DFT results

| Crystal | Symmetry | Case | Method | Remark | Result | lab value |
|---|---|---|---|---|---|---|
| Ag₆InSn | Pmm2, no. 25 | neutral Sn vacancy (VSn), relative to the pure elements, supercell of 32 atoms | SevenNet-0 (machine-learned potential) | - | defect formation energy -0.23 eV | - |
| ordered Mg₀.₈₇₅Zn₀.₁₂₅O | P2/m, no. 10 | Cl-on-O substitution (ClO) (site 4 of 4), Cl doping level: 6.25% | PBE+D3(BJ) | - | computed maximum gap around the Fermi energy 3.219 eV; computed occupied-unoccupied gap 0.000 eV | - |
| SbFeO₃ | R3c, no. 161 | neutral Sb vacancy (VSb), 30 atoms per supercell | PBE+U | doubtful: the moment doesn't fit the electron count, so bands are partly filled on this k-mesh | net spin magnetisation per cell 0.890 μ_B; maximum spin magnetic moment on a single atom 3.840 μ_B | - |
| LaIrSi3 | I4mm | - | DFT (PBE) | - | near-Fermi-level density of states (DOS, window half-width ≈ 0.2 eV) 0.309 states/eV per atom | - |
| Cr | - | (001) film, about 10 Å thick, with Fe for the outermost Cr | DFT (PBE) | doubtful | work function Φ 3.79 eV | - |
| KNaGa₃ | I4/mmm, no. 139 | - | DFT-LDA | - | density 3.776 g cm⁻³; avg. NN distance r_NN 2.762 Å; a-axis length 5.865 Å; lattice constant c 13.87 Å; mean nearest-neighbour distance of K 3.092 Å; mean nearest-neighbour distance of Na 3.261 Å | - |
| MgGa₂O₄ | I4₁/amd, no. 141 | Ge-on-Ga substitution (GeGa), site fraction 1/8 | DFT (PBE) | - | ΔE_sub 2.34 eV | - |
| ordered ZnS₀.₄Se₀.₄Te₀.₂ | Imm2, no. 44 | (100) surface plane, 6.0 Å thick layer | r2SCAN meta-GGA | - | avg. NN distance r_NN 2.370 Å; distance between the top and bottom atomic planes of the slab 4.679 Å; shortest interatomic contact 2.289 Å | - |
| ordered Ba₀.₅Sr₀.₅Cd₂P₂ | C2/m, no. 12 | neutral Ba self-interstitial (Baᵢ), relative to the pure elements, supercell of 30 atoms | SevenNet-0 (machine-learned potential) | - | defect formation energy -0.56 eV | - |
| W3Mo2 | Fmmm | (010) surface, 8.9 Å film | DFT-LDA | doubtful: it includes the strain energy of another functional's geometry | specific surface energy 3.66 J/m^2 | - |
| ordered Cd₀.₂₅Zn₀.₇₅S₀.₅Se₀.₅ | P3m1, no. 156 | - | DFT (PBE) | - | a-axis length 4.015 Å; lattice constant c 13.32 Å; density 4.740 g cm⁻³; avg. NN distance r_NN 2.441 Å; shortest interatomic contact 2.364 Å | - |
| ordered GeS₀.₅Se₀.₅ | P2₁/m, no. 11 | - | rVV10 | - | computed minimum direct band gap 1.173 eV | GeS0.5Se0.5 (alloy, Pnma): smallest direct gap 1.38 eV (polarised absorption and photoreflectance) |